First-principles data

formula & symmetry & case & method & remark & result & experiment \\
\hline
CsCl-type LaHg & Pm-3m & - & DFT (r2SCAN) & without LO-TO splitting & top zone-centre optical mode 73 cm-1 & - \\
rhombohedral SnGeTe$_{2}$ & #166 & -2% equibiaxial strain in (11$\bar{2}$0) & DFT-PBEsol & - & mean atomic volume 27.5 Å³/atom & - \\
defect chalcopyrite CdGa2Se4 & I-4 & - & GLLB-SC & - & computed band gap E$_{g}$ 2.53 eV & band gap = 2.43 eV \\
delta2-MoN & - & -0.8% equibiaxial strain in (11$\bar{2}$0) & SevenNet-l3i5 (machine-learned potential) & - & energy relative to the unstrained structure 2.387 meV/atom; mean in-plane normal stress in the tension-positive convention -4.671 GPa & - \\
ferroelectric orthorhombic HfO$_{2}$ & - & +1.6% strain along the [010] axis, no transverse cell relaxation & DFT-PBEsol & - & ε$_{s}$ 22.6 & HfO2 (orthorhombic ferroelectric, Pca21): static permittivity = 30 (approximate value, polycrystalline film) \\
hexagonal KMo$_{2}$AgC$_{2}$ & #187 & - & SevenNet-l3i5 (machine-learned potential) & - & heat of formation 0.46 eV atom⁻¹ & - \\
tetragonal TaWRh$_{6}$ & #123 & - & PET-OMat-S (machine-learned potential) & - & lowest zone-centre optic mode frequency (negative when imaginary) 104.5 cm-1 & - \\
sphalerite-type CdSe & - & +1% equibiaxial strain in (001) & DFT-PBE & - & lowest zone-centre optic mode frequency (negative when imaginary) 154.7 cm-1 & - \\
orthorhombic CdZnO$_{2}$ & #26 & +0.75% equibiaxial strain in (010) & PBE+D3(BJ) & - & lowest zone-centre optic mode frequency (negative when imaginary) 60.61 cm-1 & - \\
monoclinic Pt$_{2}$Ni$_{2}$GeSi$_{3}$ & #6 & ε_[100] = -0.75%, uniaxial & WC & - & near-Fermi-level density of states (DOS, window half-width ≈ 0.2 eV) 0.264 states/eV per atom & - \\
cubic Cs$_{2}$SeBr$_{6}$ & #225 & ε_[111] = -1.2%, uniaxial & DFT-PBEsol & - & mean atomic volume 33.6 Å³/atom & - \\
tetragonal ordered NaAgSe$_{0.25}$S$_{0.25}$Te$_{0.5}$ & I4mm, No. 107 & biaxial ε$_∥$ = +2.4%, (001) plane & PET-OMat-S+D3(BJ) (machine-learned potential) & - & energy relative to the unstrained structure 4.575 meV/atom; mean in-plane normal stress in the tension-positive convention 1.306 GPa & - \\